Computed values

Task: estimate the r2SCAN meta-GGA result for Nd7 O4 Se8 V1 [Pbam] (remark: 4f moments left out; the magnetic order is undecided).
Answer: maximum local magnetic moment 1.48 Bohr magnetons, μ_0M_s 0.05 T and energy change from FM to the most stable non-FM ordering 0.0 meV per magnetic atom

Q: What does r2SCAN meta-GGA give for KBaZrTaO6 [F-43m]?
A: The compression modulus is 181 GPa.

Q: What does r2SCAN+rVV10 give for Ge3 Rh2 Te3(10-11) surface [R-3]?
A: The work function φ is 4.7 eV.

Q: What does r2SCAN+rVV10 give for HgZnBe2Te4 [P2221]?
A: The G-modulus is 28 GPa and the Young modulus is 72 GPa.

Q: What does HSE06 hybrid DFT give for As2 Te3 [P-31c]?
A: The calculated lowest direct bandgap is 0.79 eV.
Experimentally, As2 Te3 (monoclinic, C2/m) has a band gap of 1.0 eV (0 K).

Q: What does r2SCAN meta-GGA give for Sc4 Si3 [I-43d]?
A: The average energy of a set of vacancies is 2.44 eV.

Q: What does r2SCAN meta-GGA give for Mo1 Si1 Tb1(001) surface [P4/nmm]?
A: The surface formation energy is 1.1 J/m2.

Task: estimate the r2SCAN+rVV10 result for CdGa2SiP4 [Pmn21].
Answer: formation energy from the elements -0.4 eV atom⁻¹

Task: estimate the r2SCAN+U result for Ba7CuFe8As16O44 [Pm].
Answer: Young modulus 83 GPa

Task: estimate the PBEsol against the same mixture relaxed again result for Ga1 N2 Ti1 V2 [P6_3/mmc] (compare: mixture).
Answer: energy above the competing phase assemblage at the GGA-PBEsol level -21 meV atom⁻¹

Task: estimate the r2SCAN+rVV10 result for CrVO4-type InPO4.
Answer: average volume per atom 12 Å3/atom
Experiment gives it a volume of 11.75 Å³/atom (diffraction).

Task: estimate the r2SCAN meta-GGA result for Al1 W4 [R-3m].
Answer: calculated band gap 0.0 eV

Task: estimate the a learned potential, on a structure that the potential relaxed and DFT didn't result for CaMgC3 [P213].
Answer: mean atomic volume of the structure optimised with a machine-learned potential and not with DFT 14.49 Å3/atom, energy of formation ΔEf from a machine-learned interatomic potential at the geometry optimized with that potential rather than DFT -0.022 eV atom⁻¹ and machine-learned force field energy above the hull of competing phases (MLFF-optimised geometry, not optimised by DFT) 97 meV atom⁻¹

Q: What does r2SCAN+rVV10 give for In2 Se4 Te1 [C2/m]?
A: The average volume per atom is 29 Å3/atom.

Task: estimate the vdW-DF-cx result for BTe [R-3m].
Answer: formation energy from the elements 0.2 eV atom⁻¹

Task: estimate the G0W0 with spin-orbit coupling result for Ga1 In2 N3 [Pna2_1].
Answer: calculated band gap 1.3 eV

Task: estimate the HSE06 hybrid DFT result for Al1 Ga4 La2 Lu1 O12 [Ibca].
Answer: calculated lowest direct bandgap 5.13 eV and calculated band gap including spin-orbit coupling 5.12 eV

Task: estimate the r2SCAN meta-GGA result for O4 Rb2 W1(001) surface [C2/m] (differently terminated).
Answer: surface formation energy 0.3 J/m2

Q: What does r2SCAN+rVV10 give for Si26 Tl3 [R3m]?
A: The formation energy from the elements is 0.0 eV atom⁻¹.

Task: estimate the DFT (PBEsol) result for KScO2 [R-3m].
Answer: area-averaged γ of the equilibrium crystal shape (ECS) 0.57 J/m2, Wulff area fraction of the main facet family 93 %, flatness of the crystal's equilibrium form 1, elongation of the crystal's equilibrium form 1.09, sphericity of the Wulff shape 0.83 and nanoparticle formation energy (size 5 nm) -2.774 eV atom⁻¹

Task: estimate the HSE06+D3 result for Ba1 F12 P2 [P-42_1m].
Answer: calculated band gap 10.3 eV

Task: estimate the r2SCAN meta-GGA result for TbPt2Sn [P63/mmc] (remark: 4f moments left out).
Answer: magnetic moment 0.0 Bohr magnetons per atom

Q: What does r2SCAN+U give for Al10 Fe1 Mo9 O30 [P1]?
A: The energy relative to competing phases is 98 meV atom⁻¹.

Task: estimate the r2SCAN+rVV10 result for As2 Be4 O1 [R-3].
Answer: volumetric mass density 3.24 g/cm^3, energy relative to competing phases 251 meV atom⁻¹ and atomisation energy per atom 4.24 eV atom⁻¹

Q: What does r2SCAN meta-GGA give for the (100) surface of Tm2Te3 [Fddd]?
A: The surface formation energy is 0.4 J/m2.

Q: What does r2SCAN meta-GGA give for Ru1 Ta3 [P4/mmm]?
A: The compression modulus is 241 GPa.

Task: estimate the r2SCAN meta-GGA result for Al1 Fe2 Pd2 Pt1 [P2/m].
Answer: magnetic moment 0.0 Bohr magnetons per atom

Task: estimate the r2SCAN, against HSE06's band edges result for a N dopant on an O site in Ag1 O3 Te1 [P2_1/m].
Answer: depth of the donor charge transition level from the CBM 1.77 eV, acceptor transition level of the dopant relative to the valence-band maximum 1.44 eV and distance of the deepest charge transition level from the closer band edge 1.25 eV

Task: estimate the r2SCAN+rVV10 result for Cu1 Nb1 Se2 [Pnma] (non-spin-polarized).
Answer: formation energy from the elements -0.7 eV atom⁻¹

Task: estimate the r2SCAN+rVV10 result for F2 Mg1 [Pnma].
Answer: formation energy from the elements -3.8 eV atom⁻¹
Experimentally, F2 Mg1 (P42/mnm) has a formation enthalpy of -1113.7 kJ/mol (298 K).

Task: estimate the r2SCAN meta-GGA result for Co1 Te2(0001) surface [P-3m1] (slab: large).
Answer: Ead of O using r²SCAN 1.94 eV, r²SCAN adsorption energy of OOH 4.23 eV and r2SCAN adsorption energy of O relative to that of OOH -2.29 eV

Q: What does RPBE give for Ga5 Te2 Zr2(001) surface [I4/mmm] (slab: large)?
A: The RPBE adsorption energy of H is 0.56 eV, the RPBE Ead(CO) is -0.35 eV and the E_ads(H) − E_ads(CO) (RPBE) is 0.91 eV.